First-principles data

Task: estimate the HSE06@PBE result for B2NP [I-42d].
Answer: computed smallest direct gap 3.331 eV

Task: estimate the HSE06 result for titanium orthosilicate (TiSiO₄) [I4̄m2, tetragonal] (+1.2% uniaxial strain along [110]).
Answer: computed smallest direct gap 3.913 eV

Task: estimate the GW (G0W0 from PBE) result for YGaN₂ [P4̄m2, tetragonal].
Answer: computed smallest direct gap 2.610 eV

Q: What does r²SCAN give for ordered AlP₀.₅Sb₀.₅ [P4̄m2, tetragonal] (+2% uniaxial strain along [100])?
A: The computed smallest direct gap is 0.845 eV.

Experimentally, BN (hexagonal (layered), P63/mmc) has a smallest direct gap of 6.42 eV (film, 300 K, photocurrent excitation spectroscopy).
Task: estimate the PBE+D3 result for boron nitride (BN) [F4̄3m, cubic] (+3% biaxial strain in the (001) plane).
Answer: computed smallest direct gap 8.158 eV

In experiments on unstrained SiC (3C, F-43m), the smallest direct gap is 6.0 eV (298 K).
Q: What does HSE06@PBE give for 3C-SiC [F-43m] (+0.8% uniaxial strain along [110])?
A: The computed smallest direct gap is 5.693 eV.

In the lab, unstrained ZnO (zinc blende, F-43m) shows a band gap of 3.27 eV.
Task: estimate the PBE result for B3 zinc oxide (-4.5% uniaxial strain along [111]).
Answer: computed smallest direct gap 0.681 eV

In the lab, GaSb (F-43m) shows a band gap of 0.72 eV (cubic, 300 K).
Q: What does B3PW91 give for gallium antimonide (GaSb)?
A: The computed smallest direct gap is 1.044 eV.

Experiment gives BaF2 (Fm-3m) a smallest direct gap of 11.0 eV (fluorite, single crystal, Γ15-Γ1 interband transition, above exciton peak, reflection spectra).
Q: What does HSE06@PBE give for cubic barium fluoride [Fm3̄m, cubic]?
A: The computed smallest direct gap is 8.987 eV.

Task: estimate the PBE0@PBE result for cubic sodium sulphide (-1.5% biaxial strain in the (110) plane).
Answer: computed smallest direct gap 4.250 eV

Task: estimate the HSE06@PBE result for Al4SbAs3 [I-42m].
Answer: computed smallest direct gap 1.744 eV

Experimentally, SrCd2P2 (P-3m1) has a band gap of 1.29 eV (a direct gap, at 298 K, by photoluminescence, on a powder).
Task: estimate the HSE06@PBE result for SrCd2P2 [P-3m1].
Answer: computed smallest direct gap 1.573 eV

In the lab, KTaO3 (Pm-3m) at ambient pressure shows a smallest direct gap of 4.15 eV (295 K, spectroscopic ellipsometry).
Task: estimate the HSE06@PBE result for KTaO3 [Pm-3m] (at 15 GPa).
Answer: computed smallest direct gap 4.649 eV

When BP (F-43m) is measured, the smallest direct gap is 4.25 eV (film, photo- and electroreflectance).
Task: estimate the PBE0 result for zinc blende boron phosphide.
Answer: computed smallest direct gap 5.043 eV

Task: estimate the PBEsol result for BaAlGeH [P3m1, trigonal] (at 2 GPa).
Answer: computed smallest direct gap 1.202 eV

Q: What does HSE06 give for wurtzite Si₀.₅Ge₀.₅ (+3.6% biaxial strain in the (0001) plane)?
A: The computed smallest direct gap is 0.455 eV.

Task: estimate the PBE result for Ga₃NP₂ [Imm2, orthorhombic].
Answer: computed smallest direct gap 0.344 eV

Task: estimate the PBE0@PBE result for CsK2Bi [Fm-3m] (on the lattice of CsK2Sb).
Answer: computed smallest direct gap 1.711 eV

As measured, unstrained SnS2 (CdI2 type (C6), P-3m1) has a smallest direct gap of 2.88 eV (direct transition, optical absorption).
Q: What does PBE+rVV10L give for berndtite (tin disulfide) [P3̄m1, trigonal] (-3% biaxial strain in the (0001) plane, other dimensions held)?
A: The computed smallest direct gap is 1.813 eV.

Task: estimate the HSE06@PBE result for HfSiC₂ [P3m1, trigonal].
Answer: computed smallest direct gap 2.110 eV

Q: What does HSE06@PBE give for K2PtBr4 [P4/mmm] (+2% biaxial strain in the (001) plane, other dimensions held)?
A: The computed smallest direct gap is 2.802 eV.

When BeSe (F-43m) is measured, the smallest direct gap is 5.5 eV (zincblende, direct gap at zone centre).
Task: estimate the HSE06@PBE result for B3 beryllium selenide.
Answer: computed smallest direct gap 5.444 eV

Measurements on AlAs (F-43m) at ambient pressure find a smallest direct gap of 3.02 eV (300 K).
Q: What does PBE+rVV10L give for zinc-blende AlAs [F-43m] (at 2 GPa)?
A: The computed smallest direct gap is 2.008 eV.

Q: What does PBE give for ordered Sc₀.₅Al₀.₅N [P4̄m2, tetragonal]?
A: The computed smallest direct gap is 2.947 eV.

Task: estimate the PBEsol result for Al₂BAs₃ [P3m1, trigonal] (on the lattice of Al2BP3).
Answer: computed smallest direct gap 0.740 eV

Measurements on unstrained CdTe (cubic, F-43m) find a band gap of 1.45 eV.
Task: estimate the HSE06@PBE result for cadmium telluride (CdTe) (+0.5% biaxial strain in the (001) plane).
Answer: computed smallest direct gap 1.421 eV

As measured, CdSe (sphalerite, F-43m) at ambient pressure has a band gap of 1.7 eV (300 K, direct).
Task: estimate the LDA+SOC result for zinc blende cadmium selenide [F4̄3m, cubic] (at 3 GPa).
Answer: computed smallest direct gap 0.390 eV

Task: estimate the HSEsol result for LiBSiO4 [I-4] (at 10 GPa).
Answer: computed smallest direct gap 9.497 eV

Task: estimate the HSE06 result for MgZn2S2Te [P3m1] (on the lattice of CdZn2S2Te).
Answer: computed smallest direct gap 1.438 eV

Measurements on CdS (P63mc) at ambient pressure find a band gap of 2.4 eV (295 K).
Task: estimate the HSE06@PBE result for wurtzite cadmium sulphide [P6₃mc, hexagonal] (at 2 GPa).
Answer: computed smallest direct gap 2.191 eV

Task: estimate the HSE06@PBE result for AlB₂N₂P [I4̄m2, tetragonal].
Answer: computed smallest direct gap 2.170 eV

As measured, BaS (Fm-3m) has a smallest direct gap of 3.94 eV (NaCl type, single crystal, 2 K, direct gap at X point).
Q: What does PBE+D3 give for B1 barium sulfide?
A: The computed smallest direct gap is 2.458 eV.